Li2MgAg (space group No. 225) by GGA-PBE -> theoretical band gap 0.00 eV
LuPd2Sb (space group Fm-3m) by GGA-PBE -> formation enthalpy -0.82 eV atom⁻¹
ZrMnH3 (space group No. 63) by GGA-PBE -> total magnetic moment per atom 0.00 μB/atom
Li3BiO4 (space group No. 139) by r²SCAN -> calculated density 6.15 g/cm³, cohesive energy 3.95 eV atom⁻¹
UTiO5 (space group Pma2) by r2SCAN+rVV10 -> total magnetic moment per atom 0.00 μB/atom
MgSiO3 (space group No. 62) by GGA-PBE -> shear modulus μ 156 GPa, Young's modulus 382 GPa [measured: shear modulus = 177 GPa (Brillouin scattering); MgSiO3 (phase not stated): Young's modulus = 90 GPa (ceramic)]
LiMnO2 (space group No. 62) by r2SCAN+U+rVV10 -> formation enthalpy -2.16 eV atom⁻¹ [measured: LiMnO2 (Pmmn): formation enthalpy = -839.4 kJ/mol (powder, 300 K)]
Li2ZnO2 (space group Fdd2) by r²SCAN -> total magnetic moment per atom 0.00 μB/atom